First-principles data

As measured, unstrained PbF2 (Pnma) has a refractive index of 1.847 (at 589 nm, cation coordination 9, mean if anisotropic). As measured, unstrained PbF2 (fluorite, Fm-3m) has an electronic permittivity of 2.9 (approximate value). Calculations on cotunnite-type plumbous fluoride (+1% (010) biaxial strain) with r²SCAN yield a lowest optical-branch frequency at the BZ center (negative for an imaginary mode) of 24.40 cm⁻¹, a mean high-frequency relative permittivity of 3.404 and an isotropically averaged refractive index n(λ → ∞) of 1.845. With LDA, we obtain for MgNiO2 in R-3m a mean atomic volume of 8.8 Å³/atom. In experiments on CuI (P63mc), the volume is 28.51 Å³/atom (diffraction). Calculations on wurtzite CuI in P63mc with r2SCAN+D3(BJ) (remark: doubtful) yield a mean atomic volume of 26.7 Å³/atom. With GGA-PBEsol, we obtain for cubic Ag2O in Pn-3m an elastic modulus C11 of 89.37 GPa, an elastic modulus C12 of 87.19 GPa and an elastic modulus C44 of -2.05 GPa. Calculations on ordered KSn0.5Ge0.5Cl3 in P4/mmm, tetragonal (at p = 8 GPa) with GGA-PBEsol yield a mean atomic volume of 24.8 Å³/atom. Calculations on calcite-type cadmium(II) carbonate with GGA-PBE yield an electron effective mass m* of 0.56 m_e. In the lab, unstrained Cu3NbS4 (P-43m) shows a volume of 20.80 Å³/atom (294 K, diffraction). With r²SCAN, we obtain for sulvanite Cu3NbS4 in P-43m (+1% uniaxial strain along [001]) a mean atomic volume of 20.8 Å³/atom. Calculations on ordered Ge0.9375Si0.0625 in P3m1, trigonal (biaxially strained by +2.4% in the (0001) plane, cell otherwise fixed) with GGA-PBE (remark: doubtful) yield a strain energy Es of 12.44 meV per atom. Calculations on A15 vanadium-gallium in Pm-3n, cubic (uniaxially strained by +2.25% along [001]) with PET-OMat-S (machine-learned potential) yield a mean atomic volume of 13.7 Å³/atom. Calculations on CuPt-ordered In0.5Ga0.5P (at p = 1.5 GPa) with GGA-PBEsol yield a change in cell volume of -1.933 %. Calculations on Fe2 Ni3 in R-3m, rhombohedral with GGA-PBEsol yield a mean atomic volume of 10.7 Å³/atom. Calculations on Ti3 W4 in Fmmm, orthorhombic (uniaxially strained by -1.6% along [001]) with GGA-PBE yield a mean atomic volume of 16.3 Å³/atom. With GFN1-xTB (tight binding), we obtain for ordered Ge0.5Si2Sn0.5C2 in P3m1, trigonal (-0.8% (11-20) biaxial strain) a density of states within about 0.2 eV of the Fermi energy of 0.103 states/eV per atom, a strain energy Es of 1.761 meV per atom and a mean in-plane stress σ∥ (positive = tensile) of -2.716 GPa. With GGA-PBE, we obtain for ordered Be5Zn0.5Cd0.5O6 in P1, triclinic (biaxially strained by +3% in the (010) plane, cell otherwise fixed) a strain energy Es of 17.43 meV per atom and a mean in-plane stress σ∥ (positive = tensile) of 10.94 GPa. Calculations on zinc-blende ZnS in F-43m, cubic (uniaxially strained by +1.6% along [111]) with GGA-PBEsol yield a strain energy Es of 1.708 meV per atom and a uniaxial stress (tension positive) of 1.938 GPa. Experiment gives unstrained SrTiO3 (cubic perovskite, Pm-3m) a smallest direct gap of 3.75 eV (Γ-Γ). Calculations on strontium titanium trioxide (SrTiO3) in Amm2, orthorhombic (uniaxially strained by +3% along [001], zero transverse strain) with B3LYP yield a computed Eg (direct) of 4.678 eV. Calculations on Ge5 Si7 in P3m1, trigonal (-1.5% (10-10) biaxial strain) with GFN1-xTB (tight binding) yield a strain energy Es of 5.175 meV per atom and a mean in-plane stress σ∥ (positive = tensile) of -2.382 GPa. With GGA-PBEsol, we obtain for NaMgVO4 in Cmcm (-1% uniaxial strain along [001]) a strain energy Es of 0.542 meV per atom and a uniaxial stress (tension positive) of -1.302 GPa. Calculations on PbSiO3 in Pm-3m (-1.6% biaxial strain in the (111) plane) with WC yield a reciprocal of the direction-averaged inverse hole effective mass of 0.468 m_e. Experiment gives HfO2 (P21/c) a volume of 11.53 Å³/atom (diffraction). Calculations on tetragonal hafnium(IV) oxide with GGA-PBE yield a mean atomic volume of 11.3 Å³/atom. With Stillinger-Weber (force field), we obtain for ordered HgSe0.8Te0.2 in I-4m2, tetragonal (uniaxially strained by +2% along [001]) (remark: without LO-TO splitting) a highest Γ-point phonon frequency of 213 cm⁻¹. In the lab, PbSe (Fm-3m) shows a volume of 28.45 Å³/atom (120 K, diffraction). With rev-vdW-DF2, we obtain for B2 lead monoselenide a mean atomic volume of 26.4 Å³/atom. Experimentally, GaN (F-43m) has a density of 6.095 g/cm³ (zincblende) and a = 4.52 Å (3C, 298 K). Calculations on zinc-blende gallium mononitride with GGA-PBE yield a density of 5.912 g/cm3, a nearest-neighbor distance averaged over all atoms of 1.969 Å, a lattice parameter a of 4.548 Å and an avg. NN distance at the Ga site (4 neighbors) of 1.969 Å. Calculations on Ni2 Pd1 Pt1 in Pmmm, orthorhombic with GGA-PBEsol yield a magnetization M of 0.53 μ_B/atom.